Computed values

niobium phosphide in I41md, -1.6% biaxial strain in the (100) plane by PET-OMat-S (machine-learned potential) → cell volume per atom 15.9 Å³/atom
PbCdSSe in R3m, +1.5% biaxial strain in the (0001) plane by rev-vdW-DF2 → cell volume per atom 25.2 Å³/atom
Cd5SSe2Te2 in R3m, +1% uniaxial strain along [0001] by GGA-PBE → cell volume per atom 31.6 Å³/atom
NbW2MoS8 in P-6m2 by GFN1-xTB (tight binding) → cell volume per atom 17.0 Å³/atom
Cd2Mg2NiZn in F222, +1% uniaxial strain along [100] by GGA-PBEsol → cell volume per atom 17.6 Å³/atom
bismuth telluride in R-3m by MACE-MPA-0+D3(BJ) (machine-learned potential) → cell volume per atom 33.9 Å³/atom; vs experimental value: volume 33.87 Å³/atom (diffraction)
indium tantalate in P-4m2 by SevenNet-0 (machine-learned potential) → cell volume per atom 11.5 Å³/atom; vs experimental value: InTaO4 (P2/c): volume 11.98 Å³/atom (diffraction)
Bi2Br2MnV in Pm by GGA-PBEsol (remark: not the ground state) → cell volume per atom 25.2 Å³/atom
CaHgGeSe3 in P-6 by GGA-PBE → cell volume per atom 32.6 Å³/atom
WSe3 in P4/nmm by PET-OMAD-S (machine-learned potential) (remark: doubtful: it relaxed to a cell whose proportions differ from the given one's by over 8%) → cell volume per atom 32.4 Å³/atom
Al6AuCo in P-6m2 by GGA-PBE → cell volume per atom 16.0 Å³/atom
Cd3S3SeZn in R3m, +2.4% biaxial strain in the (10-10) plane by GGA-PBEsol → cell volume per atom 24.5 Å³/atom
S3SeSn2 in P3m1, +1% biaxial strain in the (0001) plane by PBE+D3(BJ) → cell volume per atom 23.6 Å³/atom
strontium titanate in P4mm, +0.8% biaxial strain in the (001) plane by GGA-PBEsol → cell volume per atom 11.9 Å³/atom; vs experimental value: unstrained SrTiO3 (Pm-3m): volume 11.85 Å³/atom (diffraction)
delta-tungsten carbide, -3% biaxial strain in the (0001) plane by GGA-PBEsol → cell volume per atom 9.8 Å³/atom; vs experimental value: unstrained WC (P-6m2): volume 10.38 Å³/atom (300 K, diffraction)
Heusler AlFe2V, -1% biaxial strain in the (110) plane by SevenNet-l3i5 (machine-learned potential) → cell volume per atom 11.5 Å³/atom
InN2Sc in R-3m, -1.5% uniaxial strain along [0001] by GGA-PBE → cell volume per atom 12.2 Å³/atom
Ge2S5Sb2 in Cm by GGA-PBEsol → cell volume per atom 22.4 Å³/atom
Mg4MnO5 in I4/mmm, +1% biaxial strain in the (001) plane by rigid-ion Morse (force field) → cell volume per atom 9.9 Å³/atom
Pb2AlNbO6 in P4/mmm, +1% biaxial strain in the (001) plane by MACE-MPA-0 (machine-learned potential) → cell volume per atom 12.9 Å³/atom
BaCaO6Sn2 in P4/mmm by SevenNet-0 (machine-learned potential) → cell volume per atom 14.1 Å³/atom
AgMo in Cmmm, +1.6% biaxial strain in the (001) plane by MACE-MPA-0 (machine-learned potential) → cell volume per atom 16.8 Å³/atom
As5GaIn5N in P3m1 by MACE-MPA-0 (machine-learned potential) → cell volume per atom 26.7 Å³/atom
elpasolite cesium silver indium chloride, +4.5% biaxial strain in the (001) plane by GGA-PBEsol → cell volume per atom 29.6 Å³/atom; vs experimental value: unstrained Cs2AgInCl6 (Fm-3m): volume 28.68 Å³/atom (213 K, diffraction)
MoN2Zr in R-3m by MACE-MPA-0 (machine-learned potential) → cell volume per atom 11.3 Å³/atom
SbScSeTe2 in R3m by PBE+D3(BJ) → cell volume per atom 27.7 Å³/atom
CuGdInO4 in I4mm by GGA-PBEsol → cell volume per atom 12.0 Å³/atom
CrPTi in P-62m by GGA-PBEsol → cell volume per atom 12.4 Å³/atom; vs experimental value: volume 12.96 Å³/atom (diffraction)
zinc-blende GaP in F-43m by GFN1-xTB (tight binding) → cell volume per atom 22.5 Å³/atom; vs experimental value: volume 20.24 Å³/atom (diffraction)
Ge3Si in R3m, -2.4% biaxial strain in the (11-20) plane by GFN1-xTB (tight binding) → cell volume per atom 23.1 Å³/atom
Cd2AsI in P-6m2 by MACE-MPA-0 (machine-learned potential) → cell volume per atom 28.5 Å³/atom
Na2NbO6Ta in P4/mmm, -3% biaxial strain in the (001) plane by GGA-PBE → cell volume per atom 11.9 Å³/atom